Computed values

[DFT-PBE] hexagonal CaMnN2 in P63/mmc, in the ferromagnetic phase: net magnetic moment μ = 0.7 μB/atom
[DFT-PBEsol] tetragonal Fe2Co3Au3 in P-4m2: net magnetic moment μ = 1.4 μB/atom
[DFT (LDA)] VSnS4 in P3m1, -2.25% biaxial strain in the (0001) plane, other dimensions held: net magnetic moment μ = 0.2 μB/atom
[DFT-r2SCAN] L21 Ni2MnIn: net magnetic moment μ = 1.2 μB/atom [measured: saturation moment per atom = 1.085 μB (low-temperature magnetization)]